compound  symmetry  method  result  measured
Li2AlO2F  P-3m1  HSE06  calculated direct gap Eg^dir 8.68 eV  -
Ca3ZnSi5O14  P321, #150  HSE06  calculated direct gap Eg^dir 6.13 eV; mass density 3.44 g cm⁻³  -
Cs2Sr3Si8  R-3m, #166  HSE06  calculated direct gap Eg^dir 1.63 eV  -
Cr2WMoO8  P2  HSE06  calculated direct gap Eg^dir 1.60 eV  -
Ba2BiO3I  P4/nmm, #129  HSE06  calculated direct gap Eg^dir 1.86 eV  -
Mg2GeSe4  I-4  HSEsol  calculated direct gap Eg^dir 2.59 eV; mass density 4.07 g cm⁻³; ΔE vs. competing phases 72 meV/atom  Mg2GeSe4 (orthorhombic, Pnma): band gap = 2.02 eV (single crystal)
NaFeS2  I-42d  HSE06  calculated direct gap Eg^dir 2.78 eV; mass density 2.54 g cm⁻³  -
ThNH  R-3m  r2SCANh  calculated direct gap Eg^dir 2.81 eV; mass density 9.00 g cm⁻³; ΔE vs. competing phases 20 meV/atom  -
BaNb2O6  P4/mmm  r2SCAN  calculated direct gap Eg^dir 2.36 eV  BaNb2O6 (C2221): band gap = 3.77 eV (powder, diffuse reflectance)
RbK2OI  P4/mmm, #123  HSE06  calculated direct gap Eg^dir 1.97 eV  -
Rb2AgH3  P21/c  r2SCAN  calculated direct gap Eg^dir 2.70 eV  -
NaLiNiF6  P321, #150  r2SCAN+U  calculated direct gap Eg^dir 2.89 eV  -